r2SCAN+D3(BJ) predicts that 1T-tantalum carbosulfide (P-3m1, no. 164) has a lattice constant a of 3.269 Å, a c of 8.566 Å, a volumetric mass density of 9.174 g/cm³, a ⟨dNN⟩ of 2.327 Å and an average layer-to-layer distance of 8.566 Å. As measured, it has a = 3.265, c = 8.537 Å (experimental cell quoted from ICSD 23790).
r2SCAN predicts that TlCrC2O6 (R-3, no. 148) has a lattice constant a of 4.775 Å and a c of 19.28 Å.
HSE06 predicts that Ag4Cd2Sn2Te7Se (Cm) (far pair) has a lattice constant a of 27.32 Å, a b-axis lattice constant of 9.130 Å, a c of 9.073 Å and a shortest Se···Se pair distance d_min of 7.867 Å.
r2SCAN gives a zirconium-on-titanium substitution in TiNb3 (Fm-3m, no. 225) (1 of 8 replaced) a lattice constant a of 6.592 Å, an average distance from the dopant site to its 8 nearest neighbors of 2.895 Å and a volume change per atom of 0.925 %.
PBEsol gives PtAgF4 (Fmmm, no. 69) a lattice constant a of 7.999 Å, a b-axis lattice constant of 8.007 Å and a c of 10.54 Å.
r2SCAN predicts that GaGe2Sb (I-42d, no. 122) has a lattice constant a of 5.918 Å and a c of 11.89 Å.
PBEsol predicts that a cerium-on-barium substitution in cubic perovskite BaMoO3 (Pm-3m, no. 221) (dopant: Ce, 25%) has a lattice constant a of 3.998 Å, an average distance from the dopant site to its 12 nearest neighbors of 2.768 Å and a volume change per atom of -1.337 %.
HSE06 gives Na5HCl4 (R-3m, no. 166) a lattice constant a of 3.909 Å, a c of 47.88 Å, a volumetric mass density of 2.027 g/cm³, a ⟨dNN⟩ of 2.749 Å and a separation of the closest pair of atoms of 2.628 Å.
r2SCAN predicts that Li8TeS3 (Pm-3m, no. 221) has a lattice constant a of 5.897 Å.
HSE06 predicts that cubic barium difluoride has a lattice constant a of 6.207 Å, a volumetric mass density of 4.869 g/cm³, a ⟨dNN⟩ of 2.688 Å and an avg. distance from Ba to its 8 NNs of 2.688 Å. As measured, BaF2 (Fm-3m) has a = 6.2 Å and a density of 4.83 g/cm³ (cubic, 298 K).
r2SCAN predicts that Sb substituting for Pb in Sr4PbO5 (I4) (1 in 4) has a lattice constant a of 8.169 Å, a c of 5.211 Å, an average nearest-neighbor distance at the doped site of 1.993 Å and a volume change per atom of 0.325 %.
PBEsol predicts that a (0001) film of TaRu3 (about 9 Å thick) has a lattice constant a of 5.491 Å, a ⟨dNN⟩ of 2.575 Å and an out-of-plane distance between the outermost atoms of 6.455 Å.
PBEsol predicts that a boron-on-silicon substitution (site 2 of 3) in TaSi3C4 (P3m1, no. 156) (1 of 12 replaced) has a lattice constant a of 3.130 Å, a c of 10.43 Å, an average distance from the dopant site to its 4 nearest neighbors of 1.747 Å and a volume change per atom of -2.232 %.
PBEsol gives Fe2Pt (Pnma, no. 62) a lattice constant a of 5.234 Å, a b-axis lattice constant of 3.705 Å and a c of 7.912 Å.
r2SCAN gives Hf2Zr7 (P-62m) a lattice constant a of 8.735 Å and a c of 3.147 Å.
r2SCAN predicts that As substituting for N (site 2 of 4) in AlB3N4 (R3m) (6.25% As) has a lattice constant a of 2.761 Å, a c of 27.17 Å, an average distance from the dopant site to its 3 nearest neighbors of 1.913 Å and a volume change per atom of 6.714 %.
r2SCAN gives a cobalt-on-manganese substitution in Cu3Au-type Mn3Ge (1 of 24 replaced) a lattice constant a of 3.768 Å, an average distance from the dopant site to its 12 nearest neighbors of 2.651 Å and a volume change per atom of -0.895 %.
r2SCAN predicts that MgRh4Zn2In (P4/mmm, no. 123) has a lattice constant a of 4.338 Å and a c of 6.132 Å.
r2SCAN gives a lanthanum-on-lutetium substitution in lutetium vanadate (LuVO4) (C2/c, no. 15) (1 of 4 replaced) a lattice constant a of 7.132 Å, a b-axis lattice constant of 11.23 Å, a c of 5.044 Å, an average distance from the dopant site to its 8 nearest neighbors of 2.460 Å and a volume change per atom of 4.335 %.
HSE06 gives lead(II) zirconate (PbZrO3) (R-3c, no. 167) a lattice constant a of 5.850 Å, a c of 14.24 Å, a volumetric mass density of 8.177 g/cm³, a ⟨dNN⟩ of 2.188 Å and an avg. distance from Zr to its 6 NNs of 2.097 Å. As measured, PbZrO3 (Pbam) has a density of 8.3 g/cm³.
r2SCAN gives a zirconium-on-scandium substitution (site 2 of 2) in LaYSc6 (P-6m2, no. 187) (dopant: Zr, 5.56%) a lattice constant a of 6.863 Å, a c of 5.350 Å, an average distance from the dopant site to its 12 nearest neighbors of 3.345 Å and a volume change per atom of -0.501 %.
r2SCAN predicts that a zinc-on-gallium substitution in Ga2Se5 (I4/m, no. 87) (1 of 8 replaced) has a lattice constant a of 7.352 Å, a c of 6.484 Å, an average distance from the dopant site to its 4 nearest neighbors of 2.467 Å and a volume change per atom of -1.198 %.
r2SCAN+rVV10 predicts that Ca2MoO5 (I4mm, no. 107) has a lattice constant a of 5.765 Å, a volumetric mass density of 3.377 g/cm³, a ⟨dNN⟩ of 1.951 Å and an avg. distance from Ca to its 4 NNs of 2.309 Å.
r2SCAN gives FeAlGe (I4mm) a lattice constant a of 3.154 Å and a c of 7.829 Å.